First-principles data

## Pb$_{2}$O$_{3}$ in P2$_{1}$/c, no. 14, at 8 GPa
r²SCAN results
remark: without LO-TO splitting
highest zone-center phonon: 615 cm⁻¹

## VNbO5 in P4/nmm
PBEsol+U+D3(BJ)-ATM results
remark: without LO-TO splitting
highest zone-center phonon: 930 cm⁻¹

## AlPd$_{5}$ in C2/m, no. 12
r²SCAN results
remark: without LO-TO splitting
highest zone-center phonon: 236 cm⁻¹

## VSrAsO$_{6}$ in P312, no. 149
r²SCAN results
remark: without LO-TO splitting
highest zone-center phonon: 736 cm⁻¹

## ZnSe in P3m1, no. 156
GGA-PBEsol results
remark: without LO-TO splitting
highest zone-center phonon: 244 cm⁻¹
lab value: ZnSe (zinc blende, F-43m): highest zone-centre phonon 205 cm⁻¹ (powder, 300 K, Raman scattering)

## rock-salt SrO in Fm-3m, no. 225, shear strain of +1.2% between the [001] and [110] directions
r²SCAN results
remark: without LO-TO splitting
highest zone-center phonon: 218 cm⁻¹
lab value: unstrained SrO (Fm-3m): highest zone-centre phonon 224 cm⁻¹

## InZnCuBa in R3m, no. 160
r²SCAN results
remark: without LO-TO splitting
highest zone-center phonon: 181 cm⁻¹

## RuWNbTi in Pmmm, no. 47
MACE-MPA-0 (machine-learned potential) results
remark: without LO-TO splitting
highest zone-center phonon: 236 cm⁻¹

## CaHN in Pnma, no. 62
PET-MAD-S 1.6 (machine-learned potential) results
remark: without LO-TO splitting
highest zone-center phonon: 3379 cm⁻¹

## ZnO, +2.4% biaxial strain parallel to (10-10)
rigid-ion Morse (force field) results
remark: without LO-TO splitting
highest zone-center phonon: 641 cm⁻¹
lab value: ZnO (P63mc): highest zone-centre phonon 552 cm⁻¹ (the silent B1 mode, at 10 K, by inelastic neutron scattering, on a single crystal)

## InHg$_{2}$AgS$_{4}$ in I-42m, no. 121
PET-MAD-S 1.6 (machine-learned potential) results
remark: without LO-TO splitting
highest zone-center phonon: 298 cm⁻¹

## V$_{4}$N in Cmmm, no. 65
GGA-PBEsol results
remark: doubtful: it relaxed to a cell whose proportions differ from the given one's by over 8%; without LO-TO splitting
highest zone-center phonon: 751 cm⁻¹

## B$_{4}$NPAs$_{2}$ in Pm, no. 6
GGA-PBEsol results
remark: without LO-TO splitting
highest zone-center phonon: 871 cm⁻¹

## InSc$_{3}$Sr$_{2}$O$_{8}$ in Cm, no. 8, +2.25% (100) biaxial strain, out-of-plane dimension fixed
r²SCAN results
remark: without LO-TO splitting
highest zone-center phonon: 617 cm⁻¹

## Cs2H2FCl3 in Fmm2, +2.4% uniaxial strain along [100], other dimensions held
r²SCAN results
remark: without LO-TO splitting
highest zone-center phonon: 2846 cm⁻¹

## In4NP3 in R3m
PET-OMAD-S (machine-learned potential) results
remark: without LO-TO splitting
highest zone-center phonon: 500 cm⁻¹